According to DFT-r2SCAN, Li2RhCdIn (space group R-3m) has an average volume per atom of 16.8 Å³/atom.

Measurements on C (P63/mmc) find a volume of 5.56 Å³/atom (diffraction). According to r2SCAN+D3, lonsdaleite (C) (space group P63/mmc) has an average volume per atom of 5.6 Å³/atom.

At the r2SCAN+D3 level, La3BiO4Cl4 (space group P4mm) shows a ΔHf of -3.05 eV/atom.

At the HSEsol level, RbBaPO4 (space group Pnma) shows a calculated E_gap of 7.01 eV.

According to r2SCAN+rVV10, OsSBr7 (space group P1) has a ΔHf of -0.13 eV/atom.

According to r2SCAN+rVV10, Cs2PbNiCl6 (space group Fm-3m) has a density of 4.33 g/cc, a decomposition energy (negative if stable) of 20 meV per atom and a cohesive energy of 3.48 eV/atom.

At the DFT-r2SCAN level, NaHSe (space group Cc) shows a density of 2.29 g/cc and a cohesive energy of 2.68 eV/atom.

According to DFT-r2SCAN, NaMnO2 (space group I41/amd) has a magnetization M of 0.00 μB/atom.

At the r2SCAN+rVV10 level, CsMn2CuAs2 (space group P4/nmm) shows a density of 5.73 g/cc, a decomposition energy (negative if stable) of 83 meV per atom and a cohesive energy of 3.42 eV/atom.

At the r2SCAN+rVV10 level, LiMnP (space group Fddd) shows an average volume per atom of 15.9 Å³/atom.

At the DFT-r2SCAN level, K2NaLiO2 (space group Ibam) shows a density of 2.66 g/cc, a decomposition energy (negative if stable) of 32 meV per atom and a cohesive energy of 3.06 eV/atom.

According to DFT-r2SCAN, WBe2C2 (space group P63/mmc) has a ΔHf of -0.23 eV/atom.

At the r2SCAN+U level, KMnCl3 (space group Pm-3m) shows an average volume per atom of 25.4 Å³/atom.

At the DFT-r2SCAN level, WOs8Pd (space group Amm2) shows an average volume per atom of 14.2 Å³/atom.

According to r2SCAN+U, CaMoO3 (space group P21/c) has a maximal altermagnetic spin-splitting energy of 0.36 eV, an average altermagnetic spin splitting of 0.069 eV and an E(lowest non-altermagnetic order) − E(lowest altermagnetic order) of 2.1 meV per magnetic atom.

Experimentally, GaO(OH) (Pnma) has a volume of 8.21 Å³/atom (303 K, diffraction). According to r2SCAN+rVV10, β-GaO(OH) has an average volume per atom of 7.8 Å³/atom.

According to r2SCAN+U, LiMnVO4 (space group Imma) has a ΔHf of -2.37 eV/atom.

According to DFT-HSE06, Sr2HfO4 (space group Pbam) has a calculated direct band gap of 5.00 eV.

According to r2SCAN+U, Tl2VF6 (space group C2/m) has a calculated E_gap of 1.28 eV.

At the DFT-r2SCAN level, Fe2MnGa (space group I4/mmm) shows a ΔHf of -0.05 eV/atom.

At the DD-r2SCANH with spin-orbit coupling level, Cs2PdI2Cl4 (space group I4/mmm) shows a calculated E_gap of 1.38 eV.

Experimentally, Ti2N (P42/mnm) has a volume of 12.37 Å³/atom (diffraction). According to DFT-PBE, ε-Ti2N (space group P42/mnm) has an average volume per atom of 12.4 Å³/atom.

According to DFT-HSE06, InHf2O5F (space group Imm2) has a calculated E_gap of 4.85 eV.

According to DFT-PBE, Na2AuAs (space group Cmcm) has a density of 5.68 g/cc, a decomposition energy (negative if stable) of -86 meV per atom and a cohesive energy of 2.54 eV/atom.